Co3AgCu2Au2 [R3m] by hybrid DFT (HSE06) => net moment 0.77 μB/atom
Ni4Sr2Si3 [I-4m2] by DFT-PBEsol => net moment 0.07 μB/atom
Fe6MoTi5 [Immm], ε = +3.6% along [100], all other strain components zero by DFT (r2SCAN) (remark: doubtful) => net moment 0.20 μB/atom
Zn2V2O7 [C2/c] by DFT (r2SCAN) => net moment 0.00 μB/atom
Al4Mn2Sc [I4/mmm] by DFT-PBEsol => net moment 0.46 μB/atom
MnSnGe [I4mm], spins up-up-down-down by rMS-RPBEl => net moment 0.00 μB/atom
PuSi [Pnma] by r2SCAN-L => net moment 2.86 μB/atom; vs expt.: saturation moment per atom 0.165 μB (saturation magnetisation)
SnV3O8 [P2], +2.25% equibiaxial strain in (100) by DFT-PBEsol => net moment 0.25 μB/atom
Gd2B3C2 [Cmmm] by r2SCAN+SOC => net moment 2.04 μB/atom
Sn3Pd2Co6Sb [Pmm2] by DFT-PBEsol => net moment 0.40 μB/atom
Ni2Co2Fe3Mn [Amm2], pressure: 15 GPa by DFT (r2SCAN) => net moment 1.51 μB/atom
Cu2RhCl6 [R-3] by r2SCAN+D3(BJ) => net moment 0.11 μB/atom
CuNiCo4 [P-6] by WC => net moment 1.19 μB/atom
In3Ni2Co [P-3m1] by vdW-DF-cx+SOC => net moment 0.12 μB/atom
SrOsFeSe6 [P-31m] by DFT-PBEsol (remark: not the ground state; doubtful: the cells may differ in a second way, such as a distortion that only some of them made, so their differences needn't come from the stated change) => net moment 0.12 μB/atom
HfMn2Zn3 [P4/mmm] by DFT-PBEsol => net moment 0.00 μB/atom
Co4Sc5Sb [P4/mmm], AFM stacking of FM (110) layers by DFT-PBEsol => net moment 0.03 μB/atom
Pd9MoTa2 [P4/mmm], +1.2% equibiaxial strain in (001) by DFT (r2SCAN) => net moment 0.34 μB/atom
UCuSb2 [P4/nmm] by DFT (LDA) => net moment 0.56 μB/atom
Li3Dy3Si2Ge [P-62m], keeping the Dy3Ag3Si2Ge lattice by hybrid DFT (HSE06) => net moment 1.67 μB/atom
VAlSe4 [P2/m], keeping the AlTaSe4 lattice by r2SCAN+D3(BJ) => net moment 0.07 μB/atom
ZnMn [P4/mmm], parallel magnetic moments by WC => net moment 1.38 μB/atom
W2Ru7Co [P3m1] by DFT (r2SCAN) => net moment 0.11 μB/atom
MnBAsO [Pmc21] by TM => net moment 0.00 μB/atom
PdUAs2 [P4/nmm] by mBEEF => net moment 0.00 μB/atom
CrH3 [Pm-3m] by LDA+SOC => net moment 0.42 μB/atom
PbFe5 [P-3m1], keeping the Fe5Ge lattice by SCAN => net moment 2.06 μB/atom
HTT NiLa2O4 by rVV10 => net moment 0.18 μB/atom
NiPt4Co2Fe [P2/m], +1% equibiaxial strain in (100) by DFT-PBEsol => net moment 1.09 μB/atom
H2Mn2O3 [P-3m1] by rev-vdW-DF2 (remark: not the ground state) => net moment 1.43 μB/atom
H4MnAs3NS6 [R3], +1.5% equibiaxial strain in (0001) by DFT (r2SCAN) => net moment 0.33 μB/atom
Cu2AuNi3 [P6/mmm] by DFT (r2SCAN) (remark: doubtful) => net moment 0.23 μB/atom